Calculated properties

According to r2SCAN+U+rVV10, KMnMoCl6 (Pmc21) has a net magnetic moment of 0.00 μB per atom.

According to DFT-r2SCAN, NaPS3 (C2221) has a net magnetic moment of 0.00 μB per atom.

At the DFT-r2SCAN level, K2BaHfO4 (P2/c) shows a net magnetic moment of 0.00 μB per atom.

According to DFT-r2SCAN, tetragonal CdFeS₂ (I4̄2d) has a net magnetic moment of 0.00 μB per atom.

According to DFT-r2SCAN, LiAgCrO4 (Cmcm) has a net magnetic moment of 0.00 μB per atom.

According to DFT-r2SCAN, monoclinic Sc₄NiPt (P2₁/m) has a net magnetic moment of 0.00 μB per atom.

According to DFT-PBE, Cs₂LiGdCl₆ elpasolite has a net magnetic moment of 0.70 μB per atom.

At the DFT-r2SCAN level, cubic Ba₂ThHfO₆ (Fm3̄m) shows a net magnetic moment of 0.00 μB per atom.

At the DFT-r2SCAN level, monoclinic Ba₂SrPb₂O₇ (Cc) shows a net magnetic moment of 0.00 μB per atom.

At the DFT-r2SCAN level, Li2TlCuO3 (P3m1) shows a net magnetic moment of 0.00 μB per atom.

According to DFT-PBE, trigonal LiB₃N₆ (P31m) has a net magnetic moment of 0.00 μB per atom.

According to r2SCAN+U, tetragonal MnFeCl₂F₄ (P4̄2₁m) has a net magnetic moment of 0.00 μB per atom.

At the r2SCAN+rVV10 level, Heusler Ni₂MnSb shows a net magnetic moment of 1.07 μB per atom. In the lab, Ni2MnSb (Fm-3m) shows a saturation moment per atom of 0.805 μB (low-temperature magnetization).

At the DFT-r2SCAN level, orthorhombic ordered Zr₀.₅Ti₀.₅NiSi (Pmn2₁) shows a net magnetic moment of 0.00 μB per atom.

At the DFT-HSE06 level, tetragonal BiCuOSe (P4/nmm) shows a net magnetic moment of 0.00 μB per atom.

According to r2SCAN+rVV10, rhombohedral CrMoO₃ (R3̄) has a net magnetic moment of 0.00 μB per atom.

According to DFT-r2SCAN, tetragonal Ta₂FeCo₃Al₂ (P4̄m2) (remark: the magnetic order is undecided) has a net magnetic moment of 0.38 μB per atom.

According to r2SCAN+D4, triclinic C₃H₂N₂S (P1) has a net magnetic moment of 0.00 μB per atom.

At the DFT-PBE level, cubic Ca₃BiI₃ (Pm3̄m) shows a net magnetic moment of 0.00 μB per atom.

According to DFT-r2SCAN, orthorhombic KLaSn (Pnma) has a net magnetic moment of 0.00 μB per atom.

At the r2SCAN+rVV10 level, rocksalt ScBi shows a net magnetic moment of 0.00 μB per atom.

According to HSEsol, WICl3 (Immm) has a net magnetic moment of 0.00 μB per atom.

At the DFT-r2SCAN level, orthorhombic DyAu₂Si (Pnma) (remark: 4f moments left out) shows a net magnetic moment of 0.00 μB per atom.

At the DFT-r2SCAN level, VPt3 (Pm-3m) shows a net magnetic moment of 0.34 μB per atom. Experimentally, it has a saturation moment per atom of 0.0253 μB (Cu3Au type, atomically ordered).